According to r2SCAN, Ni₇Pt [No. 225] has a largest atomic moment of 0.92 μB, a magnetisation of 0.72 T, a size of the spin polarisation at Fermi level of 73 % and a lead of parallel spins over the best other order of 65 meV per magnetic atom. According to HSE06, GaAl₄Sb₅ [No. 44] has a theoretical least direct gap of 1.85 eV and a theoretical band gap with spin-orbit coupling of 1.38 eV. Measurements on Al0.8Ga0.2Sb (alloy, F-43m) find a band gap of 1.49 eV (300 K, cast ingot, p-type 8.6e17 to 2.8e18 cm-3, optical). At the r2SCAN level, Ti₂Co₅BeB₂ [No. 127] shows a largest atomic moment of 0.55 μB, a magnetisation of 0.00 T, a size of the spin polarisation at Fermi level of 0.00 % and a lead of parallel spins over the best other order of -9 meV per magnetic atom. At the r²SCAN+rVV10 level, rock-salt NbC shows a net magnetic moment of 0.00 μB per atom. At the PBEsol level, Ac₄GeTe₃ [No. 65] shows a net magnetic moment of 0.00 μB per atom. According to HSE06, CdSnP₂ chalcopyrite has a complexity factor of the holes in HSE06 of 1.0, a hole mass in HSE06, in the lightest direction of 0.35 mₑ, a hole mass in HSE06, in the heaviest direction of 0.51 mₑ, a least vertical distance from the holes' band to the next, near its edge, in HSE06 of 0.06 eV, an assured complexity factor of the holes in HSE06 of 1.0 and an assured density-of-states mass of the holes in HSE06 of 0.44 mₑ. According to r2SCAN, GaIr₂O₆ (21-30) [No. 150] has a surface energy of 1.97 J/m². According to r2SCAN, SiSeS [No. 14] has a net magnetic moment of 0.00 μB per atom. According to an estimate of Ce³⁺'s light (r²SCAN+U ΔSCF and a learned potential's force constants), tetragonal BaCN₂ has an estimated Stokes shift of Ce³⁺ of 0.33 eV and an estimated width of each of Ce³⁺'s two emission bands at 300 K of 226 meV. At the r2SCAN level, the (010) surface of NiZr4O3(PO4)(P2O7)3 [P1] (remark: may be polar) shows a surface energy of 0.80 J/m². According to RPBE, Ta₆V₃Ni₃C₂ (101) [No. 44] has an adsorption energy of H by RPBE of -0.96 eV. At the r2SCAN level, BaCu₃Al₂ (100) [No. 63] shows a surface energy of 0.93 J/m². According to HSE06, Tb2(CN2)3 [R-3c] (remark: 4f levels left out) has a theoretical least direct gap of 5.26 eV. According to r²SCAN+rVV10, Sr₃Sn₂O₇ [No. 63] has a density of 6.02 g/cm³, an energy above competing phases of 1 meV/atom and a cohesive energy of 5.38 eV/atom. At the the study of doping limits (r²SCAN, against HSE06's band edges) level, TmAsO4 [I41/amd] shows a n-type doping limit below the conduction-band bottom of 0.53 eV and a p-type doping limit above the valence-band top of 1.04 eV. According to r²SCAN+rVV10, ZrMoAl₆ (112) [No. 123] has a work function of 4.15 eV. At the r²SCAN+rVV10 level, a neutral tellurium vacancy in Mg₂HgTe₃ [No. 9] (Te-rich) shows a formation energy of 2.23 eV. At the a hydrogen-like model (on r²SCAN+rVV10's band mass) level, silicon replacing gallium in CuAu-I-type Ga₂SbAs (remark: a hydrogen-like estimate) shows a defect's donor level by HSE06, below the conduction-band bottom of 0.00 eV and a defect's deepest level by HSE06, from the nearer band edge of 0.00 eV. According to r2SCAN, MnFeAl [No. 47] has a shear modulus of 72 GPa and a Young's modulus of 180 GPa. At the r2SCAN level, Sc₅Sn₃ [No. 193] (elements: metals) shows an energy of the cheapest swap of two unlike atoms of 3.71 eV. At the r²SCAN+rVV10 level, Na2CdS2 [Ibam] shows a volume of 22.9 Å³ per atom. At the r²SCAN+U+rVV10 level, Cu₈CoV₇O₃₂ [No. 42] shows a largest atomic moment of 1.72 μB, a magnetisation of 0.00 T and a lead of parallel spins over the best other order of -10 meV per magnetic atom. According to r²SCAN+rVV10, the (001) surface of Ba4Ti3O10 [Cmce] has a surface energy of 1.00 J/m². At the PBEsol level, D8m Mo₅Si₃ (110) shows a surface energy of 2.64 J/m². At the r²SCAN+rVV10 level, γ-Ca₂GeO₄ (100) shows a semilocal electron affinity of 0.61 eV and a semilocal ionisation energy of 4.88 eV. According to r2SCAN, ZrSnTe₄ [No. 36] has a net magnetic moment of 0.00 μB per atom. At the r2SCAN level, Ac₃Pt₄Ga₄ [No. 71] shows a net magnetic moment of 0.00 μB per atom. At the PBEsol level, Pd₃Pt₂ [No. 139] shows a shear modulus of 63 GPa and a Young's modulus of 175 GPa. At the r²SCAN+rVV10 level, CaCd3O4 [I4/mmm] shows a theoretical band gap of 0.63 eV. According to B3LYP, Sn₁₅SiO₃₂ [No. 69] has a volume of 12.1 Å³ per atom. According to r²SCANh, Sr₁₆CrGe₁₅O₄₈ [No. 225] has a theoretical band gap of 1.72 eV. At the r²SCAN+rVV10 level, BaCaTe₄ (102) [No. 125] shows a surface energy of 0.55 J/m².